trigonal InAl<sub>2</sub>Sb<sub>2</sub>As (#156), at p = 6 GPa | PET-OMat-S (machine-learned potential) | mean atomic volume 27.2 Å³/atom
SnBiSbTe<sub>4</sub>, 2D form, ΔL/L<sub>0</sub> = +3% along the in-plane direction orthogonal to a shortest lattice vector, other dimensions clamped | HSE06@PBE | IP 5.29 eV
ScKCs₂I₆ (Fm-3m) | GLLB-SC | theoretical lowest direct band-gap energy E<sub>dir</sub> 4.300 eV
trigonal Si<sub>3</sub>Ge<sub>13</sub> (#156) | GGA-PBE | formation energy per atom 0.02 eV atom⁻¹
TlP (Pm-3m) | r²SCAN | electronic DOS in a window of about ±0.2 eV centered on the Fermi energy 0.631 states/eV per atom
monoclinic Zr<sub>8</sub>CN<sub>7</sub> (#12), +3.6% strain applied along the [100] axis | GGA-PBE | d<sub>max</sub> from Zr to its first coordination shell 2.365 angstrom | average transverse strain -0.889 %
trigonal TiPtS<sub>4</sub> (#164) | optB88-vdW | incompressibility 46 GPa
cubic SrBaZr<sub>2</sub>O<sub>6</sub> (#225) | MACE-MPA-0 (machine-learned potential) (remark: without LO-TO splitting) | maximum zone-center phonon frequency (no LO-TO splitting) 780 cm-1
HfSnS2Se2, sheet, +0.5% uniaxial strain along a shortest lattice vector | HSEsol | theoretical E<sub>gap</sub> 0.25 eV
trigonal W<sub>2</sub>Ti<sub>2</sub>C<sub>3</sub>Si (#164), shear strain of +2.4% between the [11-20] and [1-100] directions | r²SCAN | mean nearest-neighbour (NN) spacing 2.183 angstrom | shortest Si–X distance (X in the first shell) 2.574 angstrom | d<sub>max</sub> from Si to its first coordination shell 2.671 angstrom
diamond-cubic Ge | GGA-PBE | mean atomic volume 24.2 Å³/atom [lab value: volume 22.63 Å³/atom (diffraction)]
hcp Ni | revPBE (remark: doubtful) | mean carrier speed at the Fermi energy 2.182 10⁵ m/s
monoclinic TaSbO<sub>5</sub> (#6) | MACE-MPA-0 (machine-learned potential) (remark: doubtful) | mean atomic volume 14.2 Å³/atom
InGa3As2Sb2 (P3m1) | HSEsol | theoretical E<sub>gap</sub> 0.00 eV
cubic K<sub>2</sub>WCl<sub>6</sub> (#225) | PET-OMAD-S (machine-learned potential) | incompressibility 16 GPa
VWSi4 (Cmmm) | GGA-PBEsol | formation energy per atom -0.50 eV atom⁻¹
β-Cu<sub>2</sub>HgI<sub>4</sub> (#121), under biaxial strain of -1.2% in the (100) plane | r²SCAN | average electron effective mass 0.24 m_e
rhombohedral Ag<sub>5</sub>PBr<sub>2</sub> (#166) | MACE-MPA-0 (machine-learned potential) (remark: without LO-TO splitting) | maximum zone-center phonon frequency (no LO-TO splitting) 282 cm-1
GaAlAsSb (Pmm2), -2% uniaxial strain along [100] | GGA-PBE | unit-cell edge length a 4.147 angstrom | lattice parameter b 4.244 angstrom | c-axis length 6.024 angstrom | mass per unit volume 4.595 g/cm^3 | mean nearest-neighbour (NN) spacing 2.546 angstrom | shortest Al–X distance (X in the first shell) 2.503 angstrom
tetragonal Hf<sub>3</sub>CrC<sub>2</sub>N<sub>2</sub> (#99), biaxially strained by +1% in the (001) plane, cell otherwise fixed | PET-OMat-S (machine-learned potential) | strain-induced change in total energy 3.983 meV atom⁻¹ | ⟨σ<sub>∥</sub>⟩ (tension positive) 5.336 GPa
orthorhombic Cu<sub>3</sub>CSe (#38), +1.6% strain applied along the [010] axis | GGA-PBE | mean atomic volume 13.1 Å³/atom
VTi2ZrN4 (P2/m), -2% biaxial strain in the (010) plane | GGA-PBEsol | total magnetic moment per atom 0.04 μB/atom
orthorhombic In<sub>3</sub>Ga<sub>3</sub>PAs<sub>5</sub> (#25), +1.5% strain applied along the [001] axis | GGA-PBEsol | mean atomic volume 25.0 Å³/atom
TiO<sub>2</sub>, 2D form | LDA | mean nearest-neighbour (NN) spacing 1.947 angstrom | out-of-plane distance between the outermost atoms 1.908 angstrom | unit-cell edge length a 2.939 angstrom | mean bond length between the O site and its 3 nearest neighbours 1.947 angstrom